Simulation summary

At the r2SCAN level, CuHfF$_2$ (space group I$\bar{4}$, tetragonal) (remark: the magnetic order is undecided) shows a maximum on-site magnetic moment of 0.30 μ_B, a μ_0M_s of 0.04 T and a magnitude of the spin polarisation P at the Fermi energy of 18 %.
According to r2SCAN, Fe$_3$AlC (space group R$\bar{3}$m, rhombohedral) has a maximum on-site magnetic moment of 2.13 μ_B, a μ_0M_s of 0.00 T, a magnitude of the spin polarisation P at the Fermi energy of 0.00 % and an energetic preference for ferromagnetism over the lowest-lying alternative ordering of -82 meV per magnetic atom.
According to r2SCAN, Ge$_2$ReO$_6$ (space group P$\bar{3}$1m, trigonal) has a maximum on-site magnetic moment of 1.49 μ_B, a μ_0M_s of 0.00 T and an energetic preference for ferromagnetism over the lowest-lying alternative ordering of -33 meV per magnetic atom.
At the r2SCAN level, MnZrF8 (space group Cmmm) shows a maximum on-site magnetic moment of 2.30 μ_B, a μ_0M_s of 0.00 T and an energetic preference for ferromagnetism over the lowest-lying alternative ordering of -1 meV per magnetic atom.
At the r2SCAN level, WReCo$_4$B$_2$ (space group Amm2, orthorhombic) shows a maximum on-site magnetic moment of 0.86 μ_B, a μ_0M_s of 0.04 T, a magnitude of the spin polarisation P at the Fermi energy of 4 % and an energetic preference for ferromagnetism over the lowest-lying alternative ordering of -12 meV per magnetic atom.
According to r2SCAN, FeZnGaGe (space group P21/c) (remark: the magnetic order is undecided) has a maximum on-site magnetic moment of 0.69 μ_B, a μ_0M_s of 0.00 T, a magnitude of the spin polarisation P at the Fermi energy of 0.00 % and an energetic preference for ferromagnetism over the lowest-lying alternative ordering of -3.6 meV per magnetic atom.
At the r2SCAN level, Sc$_2$VN$_3$ (space group Immm, orthorhombic) shows a maximum on-site magnetic moment of 1.27 μ_B, a μ_0M_s of 0.00 T, a magnitude of the spin polarisation P at the Fermi energy of 0.00 % and an energetic preference for ferromagnetism over the lowest-lying alternative ordering of -107.7 meV per magnetic atom.
According to r2SCAN, Nb12Mn3Ru (space group Pm-3m) has a maximum on-site magnetic moment of 3.02 μ_B, a μ_0M_s of 0.05 T, a magnitude of the spin polarisation P at the Fermi energy of 6 % and an energetic preference for ferromagnetism over the lowest-lying alternative ordering of -64 meV per magnetic atom.
At the r2SCAN level, VCoPd5Te2 (space group I4mm) shows a maximum on-site magnetic moment of 1.94 μ_B, a μ_0M_s of 0.00 T and a magnitude of the spin polarisation P at the Fermi energy of 58 %.
At the r2SCAN+U level, NbV$_7$O$_8$ (space group C2/m, monoclinic) shows a maximum on-site magnetic moment of 2.13 μ_B and a μ_0M_s of 0.00 T.
According to r2SCAN+U, La$_{14}$Cr$_{14}$O$_{39}$ (space group C2, monoclinic) has a maximum on-site magnetic moment of 2.67 μ_B, a μ_0M_s of 0.00 T and an energetic preference for ferromagnetism over the lowest-lying alternative ordering of -160 meV per magnetic atom.
At the r2SCAN+U level, FeCr$_3$O$_6$ (space group R3, rhombohedral) shows a maximum on-site magnetic moment of 3.89 μ_B, a μ_0M_s of 0.47 T and an energetic preference for ferromagnetism over the lowest-lying alternative ordering of -88 meV per magnetic atom.
According to r2SCAN+U, MnTi$_2$O$_6$ (space group I4$_1$md, tetragonal) has a maximum on-site magnetic moment of 2.61 μ_B, a μ_0M_s of 0.00 T and an energetic preference for ferromagnetism over the lowest-lying alternative ordering of -4 meV per magnetic atom.
At the r2SCAN+rVV10 level, CaMn$_2$P$_2$ (space group I4/mmm, tetragonal) shows a maximum on-site magnetic moment of 3.49 μ_B, a μ_0M_s of 0.00 T and an energetic preference for ferromagnetism over the lowest-lying alternative ordering of -271 meV per magnetic atom. Measurements on CaMn2P2 (P-3m1) find an ordered moment of 4.2 μB (single crystal, for Mn, 6 K, single-crystal neutron diffraction).
At the r2SCAN level, BaFe$_2$S$_4$ (space group P4/nbm, tetragonal) (remark: the magnetic order is undecided) shows a maximum on-site magnetic moment of 3.34 μ_B and a μ_0M_s of 0.00 T.
According to r2SCAN+U, CaCu3O4 (space group P2/m) has a maximum on-site magnetic moment of 0.63 μ_B, a μ_0M_s of 0.00 T and an energetic preference for ferromagnetism over the lowest-lying alternative ordering of -21.1 meV per magnetic atom.